r2SCAN predicts that Zn3Cu5 in Cmmm, orthorhombic has a shear modulus of 40.2 GPa, a Young's modulus of 110 GPa, a Poisson ratio of 0.37, a density of 8.75 g/cm³, a hydrostatic bulk modulus of 140 GPa and a universal anisotropy index of 6.3.
r2SCAN predicts that ilmenite sodium antimonate in R-3, rhombohedral has an elastic constant (C11) of 223 GPa, an elastic constant (C12) of 100 GPa, an elastic constant (C13) of 29.4 GPa, an elastic constant (C33) of 96.9 GPa, an elastic constant (C44) of 24.6 GPa and an elastic constant (C14) of 6.4 GPa.
r²SCAN+rVV10 predicts that CGT (CrGeTe3) in R-3, rhombohedral has a field gradient Vzz (Cr) of -0.163 ×10²¹ V/m², a field gradient's asymmetry (Cr) of 0.00, a quadrupole coupling size (Cr) of 0.589 MHz, a highest NQR line (Cr) of 0.295 MHz, a field gradient Vzz (Ge) of -5.76 ×10²¹ V/m² and a field gradient's asymmetry (Ge) of 0.00.
Measurements on InTe (I4/mcm) find a bulk modulus of 28.7 GPa (high-pressure diffraction). r²SCAN+rVV10 predicts that indium monotelluride (InTe) in P-6m2, hexagonal has a bulk modulus of 23 GPa.